Calculations on MoP4 (space group C2/c) with HSE06 hybrid DFT yield a volume of 16.0 Å³ per atom.

With r²SCAN+D3(BJ)-ATM, we obtain for AlAu₃Sc₄ (space group R3̄m, No. 166) (pressurized to 3 GPa) a volume of 18.7 Å³ per atom.

Calculations on Hg₂Ag₂LaMg (space group P3̄m1, No. 164) with r2SCAN meta-GGA yield a volume of 23.2 Å³ per atom.

Calculations on Ir₆Hf₃Mg₂Li (space group Immm, No. 71) with PET-OMat-S (machine-learned potential) yield a volume of 16.0 Å³ per atom.

Calculations on InNiPd (space group P4/nmm, No. 129) with HSE06 hybrid DFT yield a volume of 15.9 Å³ per atom.

With DFT (PBEsol), we obtain for Zr₃TaHf₂N₆ (space group R32, No. 155) a volume of 11.4 Å³ per atom.

Calculations on La3Pt6CuAu2 (space group C2/m) with PET-OMat-S (machine-learned potential) yield a volume of 19.4 Å³ per atom.

With DFT-LDA, we obtain for ordered Cd₀.₅Zn₀.₅Se₀.₇₅Te₀.₂₅ (space group R3m, No. 160) a volume of 26.0 Å³ per atom.

Calculations on cubic Si₃N₄ (+1.6% [001] uniaxial strain) with LAK yield a volume of 8.3 Å³ per atom. Experiment gives unstrained Si3N4 (P63/m) a volume of 10.40 Å³/atom (295 K, diffraction).

With SCAN+rVV10, we obtain for BiSeI (space group P63mc) a volume of 34.7 Å³ per atom. When BiSeI (Pnma) is measured, the volume is 32.34 Å³/atom (293 K, diffraction).

Calculations on MoNbCN (space group R3m, No. 160) (pressurized to 10 GPa) with DFT (PBEsol) yield a volume of 10.3 Å³ per atom.

Calculations on Sn2Si3 (space group Cm) with r2SCAN meta-GGA yield a volume of 25.3 Å³ per atom.

With MACE-MPA-0 (machine-learned potential), we obtain for ordered Mg₀.₂₅Cd₀.₇₅Se₀.₂₅S₀.₂₅Te₀.₅ (space group Pm, No. 6) a volume of 31.6 Å³ per atom.

Calculations on AlB₃N₄ (space group P4̄3m, No. 215) (-1.5% [111] uniaxial strain) with DFT (PBEsol) yield a volume of 6.9 Å³ per atom.

Calculations on In₂Ni₄Ir₂BC (space group I4/mmm, No. 139) with DFT (PBEsol) yield a volume of 12.4 Å³ per atom.

With rev-vdW-DF2, we obtain for La₂Cd (space group Cmcm, No. 63) a volume of 33.0 Å³ per atom.